* ordered Hf0.4Zr0.2Ti0.4N (I4/mmm): rSCAN E_f -2.0 eV per atom
* Cd2 Mg3 Te6 Zn1 (P31m): RPBE+D3 (remark: doubtful: it includes the strain energy of another functional's geometry) E_f -0.6 eV per atom
* ordered Hf0.5Zr0.5Si (Pmn21): PBEsol E_f -1.0 eV per atom
* 3R-WS2 (R3m): LDA E_f -1.0 eV per atom [measured: WS2 (P63/mmc): formation enthalpy -259.41 kJ/mol (298 K)]
* Ge1 Hf2 N4 (Pm): PBE (remark: doubtful: it includes the strain energy of another functional's geometry) E_f -0.9 eV per atom
* Al1 Hf2 Ru3 (P-3m1): PBE E_f -0.8 eV per atom
* Bi1 Sb1 Se3 (R3m), two-dimensional structure, 1 layer: PBE+D3(BJ) E_f -0.3 eV per atom
* Ca6SiCO2 (Fm-3m): LDA E_f -1.3 eV per atom
* Cr1 N2 Zr1 (P4/mmm): PBEsol E_f -1.2 eV per atom
* AlIn3P4 (P-43m): r2SCAN E_f -0.5 eV per atom
* ordered Hf1.5Zr1.5C2N (P321): PET-MAD-S 1.6 (machine-learned potential) E_f -1.2 eV per atom
* ordered Na0.5Li0.5AlSi2O6 (C2): SevenNet-0 (machine-learned potential) E_f -2.8 eV per atom
* Cs2TlInF6 (Fm-3m): LDA E_f -2.7 eV per atom
* Hf5WMo2N8 (Pm): LDA E_f -1.5 eV per atom
* ordered PdSi0.25Ge0.75 (R3): r2SCAN (remark: doubtful: it includes the strain energy of another functional's geometry) E_f -0.3 eV per atom
* C1 N1 Zr2 (P4/mmm): PET-OMat-S (machine-learned potential) E_f -1.4 eV per atom
* Co3 Fe1 Pd2 (P3m1): PBEsol E_f 0.1 eV per atom
* B2 O7 Sr1 Ti2 (R32): PBEsol E_f -2.7 eV per atom
* Co1 Fe2 Ni2 Pt3 (R3m): revPBE (remark: doubtful: it includes the strain energy of another functional's geometry) E_f 0.0 eV per atom
* As5 Ga3 In3 P1 (Cm): PBEsol E_f -0.2 eV per atom
* Co1 Ge1 Pt1 Si1 (Pmn21): PET-OMat-S (machine-learned potential) E_f -0.5 eV per atom
* 2H-tantalum disulphide: r2SCAN (remark: doubtful: it includes the strain energy of another functional's geometry) E_f -1.2 eV per atom [measured: formation enthalpy -354 kJ/mol (powder, Kubaschewski's thermochemical tables)]
* As1 Au3 S3 (R3c): r2SCAN (remark: doubtful: it includes the strain energy of another functional's geometry) E_f -0.1 eV per atom
* orthorhombic germanium(II) sulfide (Pnma): rev-vdW-DF2 E_f -0.4 eV per atom [measured: formation enthalpy -69 kJ/mol (298 K)]
* NbMo2ReS8 (Pmm2): rev-vdW-DF2 E_f -0.9 eV per atom
* B6 Mg3 Ni20 (Fm-3m): r2SCAN (remark: doubtful: it includes the strain energy of another functional's geometry) E_f -0.3 eV per atom
* Cd1 In2 S1 Se3 (P1): PBEsol E_f -0.5 eV per atom
* Ag1 Hf2 (I4/mmm): PBE E_f -0.1 eV per atom
* ordered LiFeP0.5As0.5 (P4mm): PBE (remark: doubtful: it includes the strain energy of another functional's geometry) E_f -0.6 eV per atom
* NaBaPdH3 (P63/mmc): MACE-MPA-0 (machine-learned potential) E_f -0.4 eV per atom
* Li3 Te3 Tl1 (Pm-3m): MACE-MPA-0 (machine-learned potential) E_f -0.6 eV per atom
* Ba2 F6 Sr1 (P-3m1): SevenNet-0 (machine-learned potential) E_f -3.9 eV per atom